Computed values

Within DFT-PBEsol, trigonal silver dicyanamide (AgC₂N₃) (uniaxially strained by +2% along [11̄00]) is found to have a mean electronic relative permittivity of 3.973 and a long-wavelength refractive index (mean over directions) of 1.993.
Within DFT-r2SCAN, BaSr₄N₂O₂ in C2/m (remark: doubtful) is found to have a mean electronic relative permittivity of 5.439 and a long-wavelength refractive index (mean over directions) of 2.332.
AlGaO2 in Imm2 was studied in DFT-r2SCAN, where its mean electronic relative permittivity equals 4.024 and its long-wavelength refractive index (mean over directions) equals 2.006.
Sc2AsPO6 in R3m was studied in DFT-PBEsol, where its mean electronic relative permittivity equals 3.954, its long-wavelength refractive index (mean over directions) equals 1.988 and its birefringence (extraordinary less ordinary index) equals -0.137.
Within DFT-PBEsol, ZnPb₅Se₆ in C2/m (lattice fixed to that of CdPb₅Se₆) (remark: doubtful) is found to have a mean electronic relative permittivity of 19.55 and a long-wavelength refractive index (mean over directions) of 4.421.
Cs₂NaTaTe₃Se in Cm was studied in DFT-r2SCAN, where its mean electronic relative permittivity equals 4.472 and its long-wavelength refractive index (mean over directions) equals 2.115.
Within DFT-r2SCAN, ZnHgO2 in C2/c (-4.5% biaxial strain in the (001) plane) (remark: doubtful) is found to have a mean electronic relative permittivity of 6.253 and a long-wavelength refractive index (mean over directions) of 2.501.
Within HLE16, CsBaP in P4/nmm is found to have a mean electronic relative permittivity of 4.660 and a long-wavelength refractive index (mean over directions) of 2.159.
Ca2MgAl2Se6 in P1 was studied in DFT-PBEsol, where its mean electronic relative permittivity equals 5.028 and its long-wavelength refractive index (mean over directions) equals 2.242.
GeSiO4 in Cmmm was studied in DFT-r2SCAN, where its mean electronic relative permittivity equals 3.608 and its long-wavelength refractive index (mean over directions) equals 1.899.
Within DFT-r2SCAN, Sr2HfPtO6 in C2/m is found to have a mean electronic relative permittivity of 5.114 and a long-wavelength refractive index (mean over directions) of 2.261.
GaAl₂BAs₄ in Pm was studied in DFT-PBEsol (remark: doubtful), where its mean electronic relative permittivity equals 11.45 and its long-wavelength refractive index (mean over directions) equals 3.384.
Within r²SCAN+D3(BJ)-ATM, Bi₃SbO₂Te₄ in Cm (lattice fixed to that of Bi₃SbO₂Se₄) (remark: doubtful) is found to have a mean electronic relative permittivity of 20.75 and a long-wavelength refractive index (mean over directions) of 4.556.
Within DFT-PBEsol, Mg₂CdHgS₂Se₂ in Pmm2 (under biaxial strain of +3% in the (010) plane) (remark: doubtful) is found to have a mean electronic relative permittivity of 6.375 and a long-wavelength refractive index (mean over directions) of 2.525.
TlGaAl₃As₅ in Imm2 was studied in DFT-r2SCAN (remark: doubtful), where its mean electronic relative permittivity equals 10.88 and its long-wavelength refractive index (mean over directions) equals 3.298.
NaCd₂GaS₄ in I4̄2m was studied in DFT-PBEsol, where its mean electronic relative permittivity equals 5.442, its long-wavelength refractive index (mean over directions) equals 2.333 and its birefringence (extraordinary less ordinary index) equals -0.009.
CdHg₃H₄Br₄ in P1 was studied in DFT-r2SCAN, where its mean electronic relative permittivity equals 3.498 and its long-wavelength refractive index (mean over directions) equals 1.870.
RbLi₂BiBrCl₅ in P1 was studied in DFT-r2SCAN, where its mean electronic relative permittivity equals 2.790 and its long-wavelength refractive index (mean over directions) equals 1.670.
Within DFT-r2SCAN, Ba2BeN2 in I4/mmm (remark: doubtful) is found to have a mean electronic relative permittivity of 5.751 and a long-wavelength refractive index (mean over directions) of 2.398.
NaMgBN₂ in I4̄m2 (uniaxially strained by -2.25% along [001]) was studied in DFT (LDA), where its mean electronic relative permittivity equals 3.091, its long-wavelength refractive index (mean over directions) equals 1.758 and its birefringence (extraordinary less ordinary index) equals 0.231.
zinc-blende ZnTe was studied in DFT-r2SCAN, where its mean electronic relative permittivity equals 7.851, its long-wavelength refractive index (mean over directions) equals 2.802 and its birefringence (extraordinary less ordinary index) equals 0.000. In experiments on it, the electronic permittivity is 7.28 and the refractive index is 3.06 (zincblende, single crystal, at 589 nm, 298 K).
Within DFT-r2SCAN, Na2In3BrCl4 in C2/m is found to have a mean electronic relative permittivity of 4.275 and a long-wavelength refractive index (mean over directions) of 2.068.
Within AK13, CsAgO₂ in C2/c (lattice fixed to that of RbAgO₂) is found to have a mean electronic relative permittivity of 3.831 and a long-wavelength refractive index (mean over directions) of 1.957.
SiO2 in P21/c (+1.5% biaxial strain in the (100) plane) was studied in DFT-PBEsol, where its mean electronic relative permittivity equals 2.211 and its long-wavelength refractive index (mean over directions) equals 1.487. As measured, unstrained SiO2 (amorphous) has an electronic permittivity of 2.13. As measured, unstrained SiO2 (α-cristobalite) has a refractive index of 1.484 (single value).